Tl2CuVSe4 in C2 | r²SCAN+rVV10 | volume: 25.8 Å3/atom
triclinic TaYCaSrO$_6$ in #2 | DFT-r2SCAN | volume: 13.6 Å3/atom
triclinic MoPoO$_5$ in #2 | DFT-r2SCAN | volume: 13.7 Å3/atom
orthorhombic Ti$_{11}$NiO$_{24}$ in #47 | r²SCAN+U | volume: 10.3 Å3/atom
Ni8O9 in P-31m | r²SCAN+U | volume: 9.4 Å3/atom
monoclinic HfCaRb$_2$O$_4$ in #13 | DFT-r2SCAN | volume: 16.0 Å3/atom
orthorhombic CuSc$_2$Si in #38 | r²SCAN+rVV10 | volume: 18.1 Å3/atom
orthorhombic La$_4$N$_3$F in #65 | DFT-r2SCAN | volume: 18.3 Å3/atom
CsTh6Al7Sn2Si9 in P-6m2 | DFT-r2SCAN | volume: 23.2 Å3/atom
tetragonal LaB$_2$C$_2$ in #127 | DFT-r2SCAN | volume: 11.6 Å3/atom [experiment: volume = 11.55 Å³/atom (diffraction)]
monoclinic HfAs$_2$O$_7$ in #4 | DFT-r2SCAN | volume: 16.2 Å3/atom
tetragonal Zn$_3$GeAs$_2$S$_2$ in #115 | DFT-r2SCAN | volume: 21.0 Å3/atom
trigonal Ta$_2$SnPbS$_4$ in #156 | r²SCAN+rVV10 | volume: 21.3 Å3/atom
monoclinic CrMnSrCsN$_4$ in #4 | DFT-r2SCAN | volume: 16.3 Å3/atom
tetragonal NbTiAlO$_6$ in #79 | DFT-r2SCAN | volume: 12.8 Å3/atom
Au2TiAl in Fm-3m | DFT-r2SCAN | volume: 16.5 Å3/atom